Computed values

Formula & Space group & System & Theory & Remark & Result & experimental value \\
\hline
Ga₅InPSb₅ & Pmm2 & - & SevenNet-l3i5 (machine-learned potential) & - & formation enthalpy -0.1 eV per atom & - \\
CrN₂Ta & P3m1 & - & hybrid DFT (HSE06) & - & net magnetization 0.4 μB per atom & - \\
AgLiS & Cmcm & (100) surface plane, 6.8 Å slab & PBE+D3 & - & theoretical bandgap energy 2.1 eV & - \\
HfS₄Zr & P2₁/m & two-dimensional structure, 1L & r²SCAN+rVV10 & - & direction-averaged hole mass m_h (harmonic mean) 0.269 m₀ & - \\
HfO2 & Pbca & - & DFT (LDA) & - & theoretical minimum direct band gap 3.784 eV & HfO2 (monoclinic, P21/c): smallest direct gap = 5.61 eV (powder, 300 K, diffuse reflectance) \\
Ga₂LiRu & - & (110) thin film, ≈11 Å thick, Ga → Ge substitution at the outermost Ga sites & DFT (LDA) & - & electronic density of states near the Fermi level (within about 0.2 eV) 0.557 states/eV per atom & - \\
rock-salt barium selenide & - & (001) surface plane, 16.7 Å slab & DFT-PBE & - & electron affinity (EA) 2.3 eV & BaSe (cubic, Fm-3m): electron affinity = 0.95 eV (298 K) \\
AsNb₂P & Imm2 & (010) surface plane, 6.8 Å slab & RPBE & - & electronic density of states near the Fermi level (within about 0.2 eV) 0.586 states/eV per atom & - \\
rutile-type silica & - & (001) surface plane, 4.0 Å slab & DFT-PBEsol & - & electron affinity (EA) 5.1 eV & SiO2 (amorphous): electron affinity = 0.9 eV (298 K) \\
LiMg₂ & R32 & (10-10) surface plane, 6.3 Å slab & DFT-PBE & - & electronic density of states near the Fermi level (within about 0.2 eV) 0.487 states/eV per atom & - \\
Al₃Lu & P6₃/mmc & (10-10) surface plane, 10.5 Å slab & PET-OMat-S (machine-learned potential) & - & γ_surf 1.1 J/m^2 & - \\
Zn7InS8 & P3m1 & middle pair & DFT-PBEsol & doubtful: the moment doesn't fit the electron count, so bands are partly filled on this k-mesh & theoretical largest gap near E_F 1.366 eV; theoretical energy gap between occupied and unoccupied states 0.000 eV & - \\
GeHg₂Li₄Mg & R3m & (11-20) surface plane, 4.6 Å slab & vdW-DF & doubtful: it includes the strain energy of another functional's geometry & γ_surf 0.7 J/m^2 & - \\
Al₂NP & P3m1 & (11-20) surface plane, 5.2 Å slab & DFT-PBE & - & γ_surf 0.7 J/m^2 & - \\
rock-salt titanium carbide & - & (110) surface plane, 9.1 Å slab & rSCAN & - & electronic density of states near the Fermi level (within about 0.2 eV) 0.334 states/eV per atom & - \\
Mo₃S₂Se₄Te₂W & Pm & - & SevenNet-l3i5+D3(BJ) (machine-learned potential) & - & formation enthalpy -0.6 eV per atom & - \\
cubic BaZrO3 & Pm-3m & N substituting for O, 4.17% N & vdW-DF2 & - & net spin magnetic moment per cell 1 μB; largest single-site spin moment (m_max) 0.709 μB & - \\
Ge₄Si₃Sn & Pmm2 & - & DFT (r2SCAN) & - & unit-cell edge length a 4.013 Å; cell length b 8.045 Å; c lattice constant 5.682 Å & - \\
Fe3Si & Pm-3m & (111) surface, 8.3 Å film & PW91 & - & electronic density of states near the Fermi level (within about 0.2 eV) 0.758 states/eV per atom; spin polarization near E_F -41.53 %; largest single-site spin moment (m_max) 2.247 μB & - \\
Ge₃N₈Si₃ & Cc & - & SCAN & - & theoretical largest gap near E_F 3.613 eV; theoretical energy gap between occupied and unoccupied states 3.613 eV & - \\
C & Fd-3m & - & optB88-vdW & - & mean atomic volume 6 Å3/atom & volume = 5.67 Å³/atom (323 K, diffraction) \\
AsNbV₂ & Ama2 & - & DFT-PBEsol & - & electronic density of states near the Fermi level (within about 0.4 eV) 0.674 states/eV per atom & - \\
Sn2GeSi3N8 & R3m & - & DFT-PBEsol & - & conduction-band effective mass 0.24 m₀ & - \\
Br₈HfZr & P2 & - & PET-OMAD-S+D3(BJ) (machine-learned potential) & - & Hill-averaged shear modulus G_H 8.83 GPa; polycrystalline Young's modulus (Hill) 22.16 GPa; largest normal-mode wavenumber at the simulation cell's Brillouin-zone center 282.6 1/cm; E_mix (ref. ZrBr₄ and HfBr₄, both P2/c) -0.287 meV atom⁻¹; polycrystalline Poisson's ratio ν (Hill average) 0.254 & - \\